Calculated properties

With HSE06, we obtain for Pb₃Sn₂CdTe₆ (C2/m) (P = 0.5 GPa) a calculated minimum vertical band gap of 0.895 eV.
Calculations on RbVBr₆ (F4̄3m) (uniaxial strain ε = +3% along [001]) with vdW-DF-cx yield a ΔE vs. the undeformed cell of 0.859 meV per atom and a uniaxial normal stress (compression negative) of 0.311 GPa.
With PBEsol, we obtain for Zr₅Ir₄Co (P4/mmm) a density of states within about 0.2 eV of the Fermi energy of 0.864 states/eV per atom, a spin polarization near the Fermi level of -3.63 % and a max. atomic spin moment ms of 0.544 μB.
Calculations on SmMn₂Ge₂ (I4/mmm) with HISS yield a magnetization M of 2.60 Bohr magnetons per atom. Experimentally, SmMn2Ge2 (I4/mmm) has a saturation moment per atom of 0.82 μB (ThCr2Si2-type body-centred tetragonal, single crystal, SQUID magnetometry).
Calculations on Ge₅Se₇ (C2/m) (uniaxial strain ε = +1% along [100]) with PBEsol yield a ΔE vs. the undeformed cell of 0.260 meV per atom and a uniaxial normal stress (compression negative) of 0.430 GPa.
With HSE06, we obtain for CsClF₆ (R3̄) (remark: doubtful: two programs disagree under PBEsol) a refractive index at 193 nm of 1.466 and an extinction coefficient at 193 nm of 0.000.
Calculations on Ge₂MnReO₆ (Fm3̄m) with CHGNet 0.3.0 (machine-learned potential) (remark: without LO-TO splitting) yield an ω_max(Γ) of 862 cm^-1.
Calculations on Cd₃Zn (Fm3̄m) with HSE06 yield a calculated electronic band gap of 0.00 eV.
Calculations on HfSnSe₄ (P3̄m1) (under biaxial strain of +2% in the (0001) plane, other dimensions fixed) with r2SCAN+D3(BJ) yield a lowest optical-branch frequency at the BZ center (negative for an imaginary mode) of 19.17 cm^-1.
Calculations on Pb3STeSe (C2/m) (-2.4% biaxial strain in the (100) plane) with HSE06 yield an electron effective mass m* of 0.15 m0.
Calculations on Fe₆GaIn (P4/mmm) with r2SCAN yield a lattice constant a of 3.763 angstrom, a c lattice constant of 7.326 angstrom, a crystallographic density Dx of 8.317 g/cm3 and an average nearest-neighbour interatomic distance of 2.584 angstrom.
Calculations on MoAu5 (Cmmm) with HSE06 (remark: not the ground state) yield a density of states within about 0.2 eV of the Fermi energy of 0.326 states/eV per atom, a spin polarization near the Fermi level of -14.35 % and a max. atomic spin moment ms of 3.005 μB.
With r2SCAN+rVV10, we obtain for C15 ScNi₂ (uniaxial strain ε = -1% along [001]) a density of states within about 0.2 eV of the Fermi energy of 0.678 states/eV per atom, a ΔE vs. the undeformed cell of 0.589 meV per atom and a uniaxial normal stress (compression negative) of -1.389 GPa.
Calculations on W₂Ir₄CuNi (P4/nmm) ((001) biaxial strain, ε = -1.5%) with PBEsol yield a mean atomic volume of 13.5 Å³ per atom.
Calculations on SrPbZn₂Cl₈ (I4̄) with r2SCAN yield an energy at which optical absorption first reaches 10 per micrometre of 4.943 eV, a reflectance at 589 nm of 10.50 %, a refractive index at 589 nm of 1.959, an extinction coefficient at 589 nm of 0.000, a refractive index at 193 nm of 1.747 and an extinction coefficient at 193 nm of 0.995.
With PBEsol+D3(BJ), we obtain for Ga₄Se₃S (Cm) ([010]–[100] shear strain: +1.5%) a harmonic average of the effective mass of holes over crystal directions of 0.292 m0.
With PBEsol, we obtain for V₅MnOs₄ (P4/mmm) a C33 of 438.9 GPa, a C44 of 130.8 GPa, a ν_VRH of 0.321, a longitudinal sound velocity vl (polycrystalline) of 5.862 km/s, a vt (polycrystal) of 3.012 km/s and a Debye temperature from elastic wave velocities of 427.4 K.
With HSE06+BSE, we obtain for Li₂YAsO₄ (P2/m) a median photon energy of the optical transitions of 6.025 eV.
With PBEsol, we obtain for CrNi₆Pb (P4/mmm) a magnetization M of 0.23 Bohr magnetons per atom.
Calculations on HgGaBr₄ (P1̄) with MACE-MPA-0+D3(BJ) (machine-learned potential) yield a heat of formation of -0.97 eV atom⁻¹.
Calculations on Na₃Ba₃As₂Bi (P6̄2m) with PBEsol (remark: without LO-TO splitting) yield an ω_max(Γ) of 184 cm^-1.
Calculations on Cd3Zn3Se5Te (P3m1) (+1.6% biaxial strain in the (0001) plane) with PET-MAD-S 1.6 (machine-learned potential) yield a mean atomic volume of 27.3 Å³ per atom.
Calculations on BaYMn₄P₄ (P4/mmm) with HSE06 (remark: doubtful) yield a heat of formation of -0.79 eV atom⁻¹.
Calculations on Co₃Pt₄Cu₅ (P3m1) (fixed Co₃Ag₄Cu₅ cell) with r2SCAN yield a compression modulus of 169 GPa.